Simulation summary

Compound	Symmetry	Case	Theory	Remark	Result	measured
SnSSe	-	2D sheet	HSE06	-	electron affinity 5.10 eV	-
TiRh$_5$	Cmmm	-	PBEsol	-	θ$_D$ from the mean sound velocity 501.4 K	-
Sn$_3$Te	P4/mmm	iodine-on-tellurium substitution, site fraction 1/8	r2SCAN+D3(BJ)	-	density of states N(E) averaged over approximately E$_F$ ± 0.4 eV 0.432 states/eV per atom	-
MgScHf	-	(100) slab, approx. thickness 8 Å, Ag instead of the outermost Mg	HSE06	-	density of states N(E) averaged over approximately E$_F$ ± 0.2 eV 0.938 states/eV per atom	-
ZnSe	Pmmn	-	HSE06	-	E$_f$ -0.78 eV atom⁻¹	ZnSe (zincblende, F-43m): formation enthalpy -163.2 kJ/mol (300 K)
Cs2MnCl6	Fm-3m	(110) surface, 10.7 Å film	SevenNet-0 (machine-learned potential)	-	surface energy σ 0.10 J m-2	-
HfSb2	P4/nmm	-	r2SCAN+SOC	-	volume per atom 24.2 A^3/atom	HfSb2 (Pnnm): volume 24.00 Å³/atom (diffraction)
InGa$_7$Te$_2$Se$_6$	P1	sulfur-on-tellurium substitution (next to 1 Ga and 2 In), site fraction 1/4	HSE06+D3(BJ)	doubtful: it includes the strain energy of another functional's geometry	ΔE$_{sub}$ -1.10 eV	-
SnSb$_3$	R$\bar{3}$m	-	r2SCAN-L	doubtful: it includes the strain energy of another functional's geometry	E$_f$ 0.00 eV atom⁻¹	-
Ir12Ni3Ru	Immm	-	PET-OMat-S (machine-learned potential)	-	shear modulus (VRH average) 164.4 GPa; Young's modulus (Voigt–Reuss–Hill average) 418.1 GPa; highest Γ-point phonon frequency of the simulation cell 222.5 cm^-1; formation energy referenced to the I4/mmm phases of Ir$_3$Ni and Ir$_3$Ru 7.964 meV atom⁻¹; Poisson's ratio from the Hill-averaged bulk and shear moduli 0.271; longitudinal sound velocity v$_l$ (polycrystalline) 5.205 km/s	-
Zn$_2$Sn$_2$As$_3$Sb	P1	-	r²SCAN	-	cell length a 5.982 Å; b 5.985 Å; c-axis lattice parameter 7.324 Å; density 5.539 g/cc; ⟨d$_{NN}$⟩ 2.529 Å; mean separation ⟨d⟩ between arsenic and its 4 closest neighbors 2.558 Å	-
Hf3Ti2C2N3	Imm2	(010) surface, 8.9 Å film	LDA	-	electron work function 3.08 eV	-